Calculated properties

| Formula | Space group | System | Functional | Remark | Result | experiment |
|---|---|---|---|---|---|---|
| Ca2LaInSe4 | P2/m | evaluated at temperature T = 600 K | r2SCAN+rVV10 | These force constants put the top of the spectrum at 230 cm⁻¹, where frozen waves give 243, so the fit is doubtful | lattice thermal conductivity 0.99 W/mK; kL (no isotope scattering) 1.0 W/mK; polycrystalline lattice thermal conductivity (100 nm grain size) 0.88 W/mK; lattice contribution to the thermal diffusivity 0.68 mm²/s; constant-volume heat capacity 1.46 MJ/(m³ K); heat-capacity-weighted anharmonic linewidth-to-frequency ratio in percent 5.6 | - |
| Tb2TiO5 | Pnma | at 300 K | DFT-r2SCAN | - | lattice thermal conductivity 7.6 W/mK; kL (no isotope scattering) 7.6 W/mK; polycrystalline lattice thermal conductivity (100 nm grain size) 4.2 W/mK; lattice contribution to the thermal diffusivity 3.2 mm²/s; constant-volume heat capacity 2.37 MJ/(m³ K); heat-capacity-weighted anharmonic linewidth-to-frequency ratio in percent 2.1 | - |
| CuIn4AlSe8 | P-42m | at 300 K | r2SCAN+rVV10 | - | phonon thermal conductivity along the a axis 3.2 W/mK; κL along b 3.2 W/mK; κL,c 2.5 W/mK | - |
| goethite (FeO(OH)) | Pnma | at 300 K | r2SCAN+U | - | phonon thermal conductivity along the a axis 10 W/mK; κL along b 20 W/mK; κL,c 11 W/mK | thermal conductivity = 2.91 W/(m K) (goethite, polycrystal, 298 K) |
| α-LiAlO2 | R-3m | at 600 K | DFT-r2SCAN | - | phonon thermal conductivity along the a axis 13 W/mK; κL along b 13 W/mK; κL,c 5.2 W/mK | - |
| BaLaSi4N7 | P63mc | evaluated at temperature T = 600 K | DFT-r2SCAN | - | phonon thermal conductivity along the a axis 2.0 W/mK; κL along b 2.0 W/mK; κL,c 2.2 W/mK | - |
| Zn2GeO4 | R-3 | at 600 K | DFT-r2SCAN | - | lattice thermal conductivity 2.5 W/mK; kL (no isotope scattering) 2.5 W/mK; polycrystalline lattice thermal conductivity (100 nm grain size) 2.1 W/mK; lattice contribution to the thermal diffusivity 0.87 mm²/s; constant-volume heat capacity 2.86 MJ/(m³ K); heat-capacity-weighted anharmonic linewidth-to-frequency ratio in percent 4.2 | - |
| NiRuSe4 | P21/c | evaluated at temperature T = 600 K | DFT-r2SCAN | - | lattice thermal conductivity 5.0 W/mK; kL (no isotope scattering) 5.2 W/mK; polycrystalline lattice thermal conductivity (100 nm grain size) 4.1 W/mK; lattice contribution to the thermal diffusivity 2.2 mm²/s; constant-volume heat capacity 2.26 MJ/(m³ K); heat-capacity-weighted anharmonic linewidth-to-frequency ratio in percent 0.95 | - |
| Am4OBr6 | P63mc | evaluated at temperature T = 300 K | r2SCAN+rVV10 | - | lattice thermal conductivity 0.50 W/mK; kL (no isotope scattering) 0.50 W/mK; polycrystalline lattice thermal conductivity (100 nm grain size) 0.41 W/mK; lattice contribution to the thermal diffusivity 0.34 mm²/s; constant-volume heat capacity 1.45 MJ/(m³ K); heat-capacity-weighted anharmonic linewidth-to-frequency ratio in percent 4.9 | - |
| CdZnSn2Sb4 | I-4 | at 600 K | r2SCAN+rVV10 | - | phonon thermal conductivity along the a axis 3.1 W/mK; κL along b 3.1 W/mK; κL,c 3.0 W/mK | - |
| CaTcO3 | Pnma | at 600 K | DFT-r2SCAN | - | lattice thermal conductivity 4.5 W/mK; kL (no isotope scattering) 4.5 W/mK; polycrystalline lattice thermal conductivity (100 nm grain size) 3.7 W/mK; lattice contribution to the thermal diffusivity 1.3 mm²/s; constant-volume heat capacity 3.34 MJ/(m³ K); heat-capacity-weighted anharmonic linewidth-to-frequency ratio in percent 3.5 | - |
| Mg3CdO4 | Cmmm | at 600 K | DFT-r2SCAN | - | lattice thermal conductivity 4.4 W/mK; kL (no isotope scattering) 4.4 W/mK; polycrystalline lattice thermal conductivity (100 nm grain size) 3.5 W/mK; lattice contribution to the thermal diffusivity 1.2 mm²/s; constant-volume heat capacity 3.76 MJ/(m³ K); heat-capacity-weighted anharmonic linewidth-to-frequency ratio in percent 5.9 | - |
| TiFeRhGa | F-43m | evaluated at temperature T = 300 K | DFT-r2SCAN | - | lattice thermal conductivity 20 W/mK; kL (no isotope scattering) 22 W/mK; polycrystalline lattice thermal conductivity (100 nm grain size) 14 W/mK; lattice contribution to the thermal diffusivity 7.1 mm²/s; constant-volume heat capacity 2.89 MJ/(m³ K); heat-capacity-weighted anharmonic linewidth-to-frequency ratio in percent 0.32 | - |
| La2Pd2AsPO2 | P4mm | at 600 K | DFT-r2SCAN | metallic, and in good metals electrons carry most of the heat; the lattice part leaves out scattering by electrons, so may be too high | phonon thermal conductivity along the a axis 2.0 W/mK; κL along b 2.0 W/mK; κL,c 0.72 W/mK | - |
| Lu2O2(O2) | C2/m | evaluated at temperature T = 600 K | DFT-r2SCAN | - | phonon thermal conductivity along the a axis 9.9 W/mK; κL along b 9.6 W/mK; κL,c 8.1 W/mK | - |
| β-MgSO4 | - | evaluated at temperature T = 600 K | DFT-r2SCAN | - | lattice thermal conductivity 2.9 W/mK; kL (no isotope scattering) 2.9 W/mK; polycrystalline lattice thermal conductivity (100 nm grain size) 2.4 W/mK; lattice contribution to the thermal diffusivity 0.95 mm²/s; constant-volume heat capacity 3.02 MJ/(m³ K); heat-capacity-weighted anharmonic linewidth-to-frequency ratio in percent 4.5 | - |
| ZrGe | Pnma | at 600 K | DFT-r2SCAN | metallic, and in good metals electrons carry most of the heat; by r2SCAN, their part is 27 W/(m K) at 300 K; the lattice part leaves out scattering by electrons, so may be too high | lattice thermal conductivity 8.9 W/mK; kL (no isotope scattering) 9.5 W/mK; polycrystalline lattice thermal conductivity (100 nm grain size) 7.1 W/mK; lattice contribution to the thermal diffusivity 4.1 mm²/s; constant-volume heat capacity 2.17 MJ/(m³ K); heat-capacity-weighted anharmonic linewidth-to-frequency ratio in percent 0.99 | - |
| ordered GaSb0.25As0.75 | P-43m | evaluated at temperature T = 600 K | r2SCAN+rVV10 | - | lattice thermal conductivity 13 W/mK; kL (no isotope scattering) 13 W/mK; polycrystalline lattice thermal conductivity (100 nm grain size) 6.5 W/mK; lattice contribution to the thermal diffusivity 7.5 mm²/s; constant-volume heat capacity 1.70 MJ/(m³ K); heat-capacity-weighted anharmonic linewidth-to-frequency ratio in percent 1.4 | - |
| antifluorite Rb2O | - | evaluated at temperature T = 300 K | r2SCAN+rVV10 | - | lattice thermal conductivity 3.2 W/mK; kL (no isotope scattering) 3.2 W/mK; polycrystalline lattice thermal conductivity (100 nm grain size) 2.8 W/mK; lattice contribution to the thermal diffusivity 2.0 mm²/s; constant-volume heat capacity 1.59 MJ/(m³ K); heat-capacity-weighted anharmonic linewidth-to-frequency ratio in percent 7.1 | - |
| ZrGeTe4 | Cmc21 | at 600 K | r2SCAN+rVV10 | - | phonon thermal conductivity along the a axis 3.6 W/mK; κL along b 0.52 W/mK; κL,c 1.3 W/mK | - |
| ordered Sn0.5Ge0.5Te | R3m | evaluated at temperature T = 300 K | r2SCAN+rVV10 | - | phonon thermal conductivity along the a axis 3.0 W/mK; κL along b 3.0 W/mK; κL,c 0.82 W/mK | - |
| double perovskite Tb2NiMnO6 | - | evaluated at temperature T = 600 K | r2SCAN+U | - | lattice thermal conductivity 3.6 W/mK; kL (no isotope scattering) 3.6 W/mK; polycrystalline lattice thermal conductivity (100 nm grain size) 2.8 W/mK; lattice contribution to the thermal diffusivity 1.0 mm²/s; constant-volume heat capacity 3.54 MJ/(m³ K); heat-capacity-weighted anharmonic linewidth-to-frequency ratio in percent 3.7 | - |
| MgCuP | Pnma | evaluated at temperature T = 300 K | DFT-r2SCAN | - | lattice thermal conductivity 2.5 W/mK; kL (no isotope scattering) 2.5 W/mK; polycrystalline lattice thermal conductivity (100 nm grain size) 1.9 W/mK; lattice contribution to the thermal diffusivity 0.96 mm²/s; constant-volume heat capacity 2.58 MJ/(m³ K); heat-capacity-weighted anharmonic linewidth-to-frequency ratio in percent 3.4 | thermal conductivity = 2.5 W/(m K) (polycrystal, 340 K, less the electrons' part, total conductivity less Wiedemann-Franz part) |
| Ba2EuNbO6 | C2/c | evaluated at temperature T = 300 K | DFT-r2SCAN | - | lattice thermal conductivity 1.4 W/mK; kL (no isotope scattering) 1.4 W/mK; polycrystalline lattice thermal conductivity (100 nm grain size) 1.3 W/mK; lattice contribution to the thermal diffusivity 0.63 mm²/s; constant-volume heat capacity 2.28 MJ/(m³ K); heat-capacity-weighted anharmonic linewidth-to-frequency ratio in percent 6.4 | - |